DFT-PBEsol run on Pd₇PtW [Imm2] finished: cell volume per atom = 14.6 A^3/atom
vdW-DF2 run on MoRuCo [P63/mmc], +0.75% uniaxial strain along [1-100] finished: cell volume per atom = 14.2 A^3/atom
DFT (r2SCAN) run on O₆RuSb₂Ti [C2/m] finished: cell volume per atom = 12.8 A^3/atom
rVV10 run on C₉H₆AuClN₃PS₃ [P1̄] finished: cell volume per atom = 13.9 A^3/atom [experiment: volume 14.09 Å³/atom (100 K, diffraction)]
HSE06+D3 run on C6H5NO3 [P21/m], at 2 GPa finished: cell volume per atom = 8.9 A^3/atom [experiment: C6H5NO3 (P21/m) at ambient pressure: volume 9.91 Å³/atom (125 K, diffraction)]
HSE06+D3(BJ) run on HfSe₁₀Zr [Amm2], -2.4% biaxial strain in the (001) plane finished: cell volume per atom = 23.5 A^3/atom
DFT-PBEsol run on AgCuGeHgSe₄ [Ama2], +2.4% uniaxial strain along [100] finished: cell volume per atom = 24.5 A^3/atom
hybrid DFT (HSE06) run on LiAgSc2Se4 [I-4] finished: cell volume per atom = 27.2 A^3/atom
MACE-MPA-0 (machine-learned potential) run on As₂Ba₂CuNi [P6̄m2] finished: cell volume per atom = 24.9 A^3/atom
PET-OMat-S (machine-learned potential) run on FNiO₃Sr₂ [P4/nmm] finished: cell volume per atom = 14.0 A^3/atom
DFT-PBEsol run on ZnCdMnNbO6 [P1], spins alternating (001) planes finished: cell volume per atom = 11.2 A^3/atom
DFT-PBEsol run on Sr5N2Se2 [C2/m], +1.5% biaxial strain in the (001) plane finished: cell volume per atom = 26.2 A^3/atom
DFT-PBEsol run on AsBOTa [P4/nmm] finished: cell volume per atom = 12.6 A^3/atom
DFT-PBEsol run on AuNi₉Sn₂ [P4/mmm] finished: cell volume per atom = 12.3 A^3/atom
EAM (force field) run on Ta6PdPt [Pm-3], -1.6% uniaxial strain along [111] finished: cell volume per atom = 18.2 A^3/atom
DFT (r2SCAN) run on Al₅BiN₂P₂ [I4̄m2] finished: cell volume per atom = 17.4 A^3/atom
MS0 run on Al₆PtRh₅ [Cmmm] finished: cell volume per atom = 13.3 A^3/atom
rev-vdW-DF2 run on FGeH₃ [P2₁/c] finished: cell volume per atom = 13.0 A^3/atom
DFT (r2SCAN) run on As₄Co₄SeTe₃ [R3] finished: cell volume per atom = 17.4 A^3/atom
OFR2 run on InLaO₆Pt [P312] finished: cell volume per atom = 14.1 A^3/atom
hybrid DFT (HSE06) run on AsTe [Fm3̄m] finished: cell volume per atom = 25.2 A^3/atom
SevenNet-0 (machine-learned potential) run on CoIn [Pm3̄m] finished: cell volume per atom = 15.3 A^3/atom
DFT-PBEsol run on InSbSn [F4̄3m] finished: cell volume per atom = 30.1 A^3/atom
DFT-PBEsol run on CaNi₂Sb₂Zr [R3m] finished: cell volume per atom = 19.7 A^3/atom